BaMg2P2 (space group #164) was studied in HSE06, where its calculated smallest valence-to-conduction band separation at the same k-point equals 2.50 eV, its calculated Eg^SOC equals 1.77 eV, its theoretical density equals 3.29 g/cm³ and its E_hull (compound itself excluded from the hull) equals -117 meV atom⁻¹.
Within HSE06, As2CaCd2 (space group #164) is found to have a calculated smallest valence-to-conduction band separation at the same k-point of 0.96 eV and a calculated Eg^SOC of 0.85 eV.
Within HSE06, HgMgTe2 (space group #160) is found to have a calculated smallest valence-to-conduction band separation at the same k-point of 1.03 eV and a calculated Eg^SOC of 0.74 eV.
CdTe (space group #180) was studied in r2SCAN+rVV10, where its calculated smallest valence-to-conduction band separation at the same k-point equals 0.80 eV. As measured, CdTe (F-43m) has a band gap of 1.5 eV (bulk).
hexagonal Gd2O3 was studied in HSE06, where its calculated smallest valence-to-conduction band separation at the same k-point equals 5.85 eV. Experimentally, Gd2O3 (C2/m) has an optical gap of 5.1 eV (roughly, at an unstated temperature, by electron energy-loss spectroscopy, on a thinned polycrystal).
Ba3Nb2O9Sr (space group #164) was studied in HSE06, where its calculated smallest valence-to-conduction band separation at the same k-point equals 4.51 eV and its calculated Eg^SOC equals 4.43 eV.
Within HSE06, Ga2MgN4Si (space group #31) is found to have a calculated smallest valence-to-conduction band separation at the same k-point of 4.53 eV and a calculated Eg^SOC of 4.44 eV.
Ga2O6Sr3 (space group #148) was studied in HSE06, where its calculated smallest valence-to-conduction band separation at the same k-point equals 4.48 eV and its calculated Eg^SOC equals 4.46 eV.